PBEsol run on AuCuSn2 (Pnnm) finished: cell volume per atom = 20 Å^3/atom
GFN1-xTB (tight binding) run on Pb3Se2Te (C2/m), (001) plane strained biaxially by -1% finished: cell volume per atom = 27 Å^3/atom
revTPSS run on Fe2Pt3Ni (P2/m), +4.5% shear, axes [001] and [010] finished: net magnetization = 1.3 Bohr magnetons per atom
MACE-MPA-0 (machine-learned potential) run on LaFePtGe2 (I-4m2) finished: stiffness matrix element C44 = 51.66 GPa
PBE run on TaN (P6_3/mmc) finished: density of states within about 0.2 eV of the Fermi energy = 0.259 states/eV per atom, average electron speed at the Fermi level = 4.859 10⁵ m/s
HSE06@PBE run on hexagonal BN, (0001) plane strained biaxially by -1.5% finished: theoretical bandgap = 4.9 eV [experimental value: unstrained BN (hexagonal, P63/mmc): band gap = 6.0 eV (direct)]
PBEsol run on CuHV2O6 (R3) finished: theoretical density = 4.805 g/cm3, mean NN distance = 1.679 Å, unit-cell parameter a = 4.718 Å, c-axis length = 14.12 Å, average nearest-neighbor distance at the 6-coordinate Cu site = 2.083 Å
PBEsol run on NiAl2 (P-3m1) (remark: doubtful) finished: average electron speed at the Fermi level = 5.789 10⁵ m/s
PBEsol+D3(BJ) run on ordered ZnCl1.5Br0.5 (P-6m2) finished: effective mass of electrons = 0.22 m_0
PET-OMAD-S (machine-learned potential) run on GaAlAsSb (R3m), uniaxial [0001] strain of +1% finished: strain energy = 0.772 meV per atom, σ_uniaxial (tensile > 0) = 0.965 GPa
PBEsol run on La2In2N3F3 (Pm) finished: cell volume per atom = 16 Å^3/atom
LDA run on Ga3Al2BN6 (Cm) finished: cell volume per atom = 10 Å^3/atom
AM05 run on Li2InSn (Fm-3m) finished: theoretical bandgap = 0.0 eV
PBEsol run on FeGe2 (Fmmm), +1.5% shear, axes [100] and [001] finished: mean NN distance = 2.485 Å, smallest first-neighbour distance of germanium = 2.503 Å, maximum distance from Ge to its first-shell neighbors = 3.118 Å
LDA run on VMo3Ge4Si4 (Imm2) finished: theoretical bandgap = 0.0 eV
AM05 run on ordered W0.75Mo0.25O3 (P4), -3.6% biaxial strain parallel to (100), zero out-of-plane strain finished: theoretical minimum vertical band gap = 0.753 eV
PBEsol run on FeTaS4 (P-6m2), at 0.5 GPa finished: net magnetization = 0.3 Bohr magnetons per atom
PBEsol run on HfNbO4 (P-4m2), +3.6% uniaxial strain along [001] finished: cell volume per atom = 11 Å^3/atom
PET-OMat-S (machine-learned potential) run on Sr2PbO4 (Pbam), uniaxial [100] strain of +0.75% finished: cell volume per atom = 16 Å^3/atom [experimental value: unstrained Sr2PbO4 (Pbam): volume = 15.47 Å³/atom (diffraction)]
RPBE run on Fe2PtPd (Pmmm) finished: net magnetization = 1.7 Bohr magnetons per atom
WC run on LiH2OCl (Cmcm) (remark: doubtful) finished: m_h* (harmonic average over directions) = 1.361 m_0
PBE+D3(BJ) run on W3TiSe6Te2 (Pmm2) finished: density of states within about 0.4 eV of the Fermi energy = 0.342 states/eV per atom
AM05 run on hexagonal CrTe (remark: not the ground state) finished: density of states within about 0.2 eV of the Fermi energy = 1.217 states/eV per atom, largest on-site spin moment = 3.277 Bohr magnetons [experimental value: ordered moment = 2.45 μB (NiAs type, for Cr)]
SevenNet-0 (machine-learned potential) run on ordered Mg0.75Cd0.25O (P2/m) finished: cell volume per atom = 11 Å^3/atom